DFT results

We ran r2SCAN on beta-cadmium oxalate and found that its pressure derivative of the band gap is -25.4 meV/GPa, its calculated derivative of the band gap with respect to ln V is 1.06 eV, its calculated direct-gap volume deformation potential a_V is 0.92 eV and its modulus of hydrostatic compression is 41.7 GPa.
When Y₁₅LuO₂₄ (C2, no. 5) is calculated with r2SCAN, the pressure derivative of the band gap is 22.2 meV/GPa, the calculated derivative of the band gap with respect to ln V is -3.33 eV, the calculated direct-gap volume deformation potential a_V is -3.47 eV and the modulus of hydrostatic compression is 150 GPa.
We ran r2SCAN on La₃BO₃N₂ (Pnma, no. 62) and found that its pressure derivative of the band gap is -2.7 meV/GPa, its calculated derivative of the band gap with respect to ln V is 0.35 eV, its calculated direct-gap volume deformation potential a_V is 0.35 eV and its modulus of hydrostatic compression is 133 GPa.
We ran r2SCAN on La3Y13O24 (C2) and found that its pressure derivative of the band gap is 15.6 meV/GPa, its calculated derivative of the band gap with respect to ln V is -2.21 eV, its calculated direct-gap volume deformation potential a_V is -3.03 eV and its modulus of hydrostatic compression is 141 GPa.
When CaSr₂Ba₃S₆ (C2/m, no. 12) is calculated with r²SCAN+rVV10, the pressure derivative of the band gap is -38.0 meV/GPa, the calculated derivative of the band gap with respect to ln V is 1.94 eV, the calculated direct-gap volume deformation potential a_V is 2.12 eV and the modulus of hydrostatic compression is 51.0 GPa.
When Sn₂Pt₂TaSc (Pmn2₁, no. 31) is calculated with r2SCAN, the pressure derivative of the band gap is 1.6 meV/GPa, the calculated derivative of the band gap with respect to ln V is -0.23 eV, the calculated direct-gap volume deformation potential a_V is -0.69 eV and the modulus of hydrostatic compression is 147 GPa.
When Bi2InO4F (C2/m) is calculated with r2SCAN, the pressure derivative of the band gap is -2.3 meV/GPa, the calculated derivative of the band gap with respect to ln V is 0.22 eV, the calculated direct-gap volume deformation potential a_V is 0.16 eV and the modulus of hydrostatic compression is 93.1 GPa.
When C7H7ClCuNO2 (P21/c) is calculated with r²SCAN+rVV10, the pressure derivative of the band gap is 30.9 meV/GPa, the calculated derivative of the band gap with respect to ln V is -0.52 eV, the calculated direct-gap volume deformation potential a_V is -1.07 eV and the modulus of hydrostatic compression is 16.7 GPa.
When B₂AsP (P4̄m2, no. 115) is calculated with r2SCAN, the pressure derivative of the band gap is -7.0 meV/GPa, the calculated derivative of the band gap with respect to ln V is 1.08 eV, the calculated direct-gap volume deformation potential a_V is 1.07 eV and the modulus of hydrostatic compression is 155 GPa.
When Cr₂GaRbO₈ (C2/m, no. 12) is calculated with r2SCAN, the pressure derivative of the band gap is 11.5 meV/GPa, the calculated derivative of the band gap with respect to ln V is -0.28 eV, the calculated direct-gap volume deformation potential a_V is -0.04 eV and the modulus of hydrostatic compression is 24.1 GPa.
When vanadium(V) oxide (P1, no. 1) is calculated with r²SCAN+rVV10, the pressure derivative of the band gap is -38.9 meV/GPa, the calculated derivative of the band gap with respect to ln V is 0.80 eV, the calculated direct-gap volume deformation potential a_V is 2.99 eV and the modulus of hydrostatic compression is 20.5 GPa. In experiments on V2O5 (Pmmn), the bulk modulus is 50 GPa.
When antimony sulfide (C2/m, no. 12) is calculated with r²SCAN+rVV10, the pressure derivative of the band gap is -379 meV/GPa, the calculated derivative of the band gap with respect to ln V is 2.71 eV, the calculated direct-gap volume deformation potential a_V is 2.71 eV and the modulus of hydrostatic compression is 7.1 GPa. In experiments on Sb2S3 (Pnma), the pressure slope of the gap is -70 meV/GPa and the bulk modulus is 26.9 GPa (pressure-volume equation of state).
When Al2GeS (I-42d) is calculated with r2SCAN, the pressure derivative of the band gap is -29.8 meV/GPa, the calculated derivative of the band gap with respect to ln V is 2.06 eV, the calculated direct-gap volume deformation potential a_V is 0.76 eV and the modulus of hydrostatic compression is 69.1 GPa.
When SnCoLi₂S₄ (Pc, no. 7) is calculated with r2SCAN, the pressure derivative of the band gap is -12.2 meV/GPa, the calculated derivative of the band gap with respect to ln V is 0.51 eV, the calculated direct-gap volume deformation potential a_V is 0.23 eV, the d(log moment)/d(log volume) is 0.04 and the modulus of hydrostatic compression is 41.9 GPa.
We ran r2SCAN on CuTmS₂ (Pnma, no. 62) (remark: 4f levels left out) and found that its pressure derivative of the band gap is -18.2 meV/GPa, its calculated derivative of the band gap with respect to ln V is 1.48 eV, its calculated direct-gap volume deformation potential a_V is 0.71 eV and its modulus of hydrostatic compression is 81.1 GPa.
We ran r2SCAN on Na₃H₅Se₄O₁₆ (P1̄, no. 2) and found that its pressure derivative of the band gap is 32.9 meV/GPa, its calculated derivative of the band gap with respect to ln V is -0.77 eV, its calculated direct-gap volume deformation potential a_V is -0.86 eV and its modulus of hydrostatic compression is 23.5 GPa.